Calculated properties

compound & space group & case & method & remark & result & experiment \\
\hline
PtGe2 & Pnnm & +1% biaxial strain in the (001) plane & PET-MAD-S 1.6 (machine-learned potential) & - & average volume per atom 18 Å³/atom & unstrained PtGe2 (Pnnm): volume 17.39 Å³/atom (diffraction) \\
rhombohedral Co4 Rh1 & R-3m & - & DFT-PBEsol & - & cell parameter a 2.535 angstrom; c 30.39 angstrom; density 9.978 g cm⁻³; mean nearest-neighbour distance 2.452 angstrom & - \\
trigonal As5 Ga6 P1 & P3m1 & biaxial ε$_∥$ = +2.4%, (10-10) plane & DFT (r2SCAN) & - & average volume per atom 23 Å³/atom & - \\
rhombohedral Ga1 In1 N2 & R3m & biaxial ε$_∥$ = +1.5%, (0001) plane & DFT-PBEsol & - & strain component in the direction normal to (0001) -0.806 % & - \\
tetragonal Ca2 O6 Sn1 Ti1 & P4mm & fixed Pb$_2$TiSnO$_6$ cell & hybrid DFT (HSE06) & - & computed minimum direct band gap 4.032 eV & - \\
SiS2 & P6222 & - & DFT-PBEsol & - & electron effective mass m* 0.31 m0 & - \\
InAuAl2P4 & Pmm2 & -1.6% uniaxial strain along [010] & GFN1-xTB (tight binding) & - & strain energy E$_s$ 0.885 meV atom⁻¹; applied uniaxial stress (σ > 0 for tension) -0.842 GPa & - \\
monoclinic Al1 Ga1 In2 Sb4 & Cm & - & hybrid DFT (HSE06) & - & computed minimum direct band gap 0.504 eV & - \\
Ni6TlAlN2 & P4/mmm & +2.25% biaxial strain in the (001) plane & MACE-MPA-0 (machine-learned potential) & - & average volume per atom 12 Å³/atom & - \\
trigonal C1 Ge1 Si1 Sn1 & P3m1 & - & AM05 & - & density of states within about 0.2 eV of the Fermi energy 0.071 states/eV per atom & - \\
tetragonal O6 Pb2 Ta1 Zr1 & P4/mmm & - & rSCAN & - & density of states within about 0.2 eV of the Fermi energy 0.447 states/eV per atom & - \\
trigonal As2 Mg1 Sn1 & P3m1 & - & revPBE & - & average volume per atom 30 Å³/atom & - \\
SnCO4 & P2 & - & DFT-PBEsol & doubtful & directional harmonic mean hole mass ⟨1/m$_h$*⟩⁻¹ 8.619 m0 & - \\
zinc-blende CdSe & F-43m & - & DFT (r2SCAN) & - & average volume per atom 29 Å³/atom & CdSe (P63mc): volume 28.05 Å³/atom (diffraction) \\
IrCo3Si4 & R3 & +2% uniaxial strain along [0001] & SevenNet-0 (machine-learned potential) & without LO-TO splitting & highest-frequency Γ mode without LO–TO splitting 384 cm⁻¹ & - \\
monoclinic Si1 Sn1 & Cm & +1.5% axial strain along [010] at fixed cross-section & PBE+SOC & - & computed energy band gap 0.0 eV & - \\
SrPbTi2O6 & Fm-3m & +1.5% uniaxial strain along [111], other dimensions held & PET-OMAD-S (machine-learned potential) & - & strain energy E$_s$ 2.599 meV atom⁻¹; applied uniaxial stress (σ > 0 for tension) 4.554 GPa & - \\
monoclinic Ag3 Al2 Cu3 & Pm & fixed Ag$_3$Cu$_3$Sn$_2$ cell & DFT (LDA) & - & density of states within about 0.2 eV of the Fermi energy 0.326 states/eV per atom & - \\
monoclinic Ge1 Si7 & C2/m & biaxial ε$_∥$ = +0.75%, (010) plane & Tersoff (force field) & - & strain energy E$_s$ 1.408 meV atom⁻¹; average in-plane stress (σ$_{xx}$ + σ$_{yy}$)/2 (tensile > 0) 1.452 GPa & - \\
V2Se5 & I4/mmm & - & DFT-PBEsol & - & density of states within about 0.2 eV of the Fermi energy 0.749 states/eV per atom & - \\
rhombohedral Br1 Cl1 Cs1 Li1 & R3m & - & DFT-PBE & doubtful & lowest zone-center optical phonon frequency (negative if imaginary) -76.56 cm⁻¹ & - \\
monoclinic Ga1 Li1 O4 Si1 & C2/m & at p = 12 GPa & DFT-PBEsol & - & computed energy band gap 4.2 eV & - \\
Ga3 S1 Se1 Te1 & - & nanosheet, under an in-plane biaxial strain of +0.75% & PBE0@PBE & - & computed energy band gap 3.1 eV & - \\
wurtzite GaP & - & - & DFT-PBE & - & directional harmonic mean hole mass ⟨1/m$_h$*⟩⁻¹ 0.243 m0 & GaP (F-43m): hole mass 0.6 m_e (single value) \\
monoclinic In1 N4 Sc3 & C2/m & biaxial ε$_∥$ = -1.5%, (001) plane & revPBE & - & electron effective mass m* 0.44 m0 & - \\
WTiO4 & Cmmm & - & DFT (r2SCAN) & doubtful: it includes the strain energy of another functional's geometry & formation energy from the elements -2.6 eV atom⁻¹ & - \\
orthorhombic Nb1 P1 Re1 & Pnma & - & DFT-PBE & - & formation energy from the elements -0.6 eV atom⁻¹ & - \\
Li3Bi & P63/mmc & -2.4% uniaxial strain along [0001], other dimensions held & PBE0 & - & computed energy band gap 1.5 eV & unstrained Li3Bi (Fm-3m): band gap 0.7 eV (thermal gap) \\
rhombohedral Cd1 Mg1 O6 Sn2 & R3 & +1.5% (11-20) biaxial strain, out-of-plane dimension fixed & DFT-PBE & - & average in-plane stress (σ$_{xx}$ + σ$_{yy}$)/2 (tensile > 0) 4.050 GPa & - \\
rhombohedral K & R-3m & - & LDA (VWN) & doubtful: the k-mesh, or the interpolation on it, may be too coarse & density of states within about 0.2 eV of the Fermi energy 0.798 states/eV per atom; average electron speed at the Fermi level 7.208 10⁵ m/s & - \\
tetragonal Br1 Cu2 K1 P1 & I4mm & at p = 2 GPa & DFT (LDA) & - & density of states within about 0.2 eV of the Fermi energy 0.254 states/eV per atom & - \\
As2 Br1 Cl1 Zr2 & - & nanosheet & DFT-PBEsol & - & formation energy from the elements -1.0 eV atom⁻¹ & - \\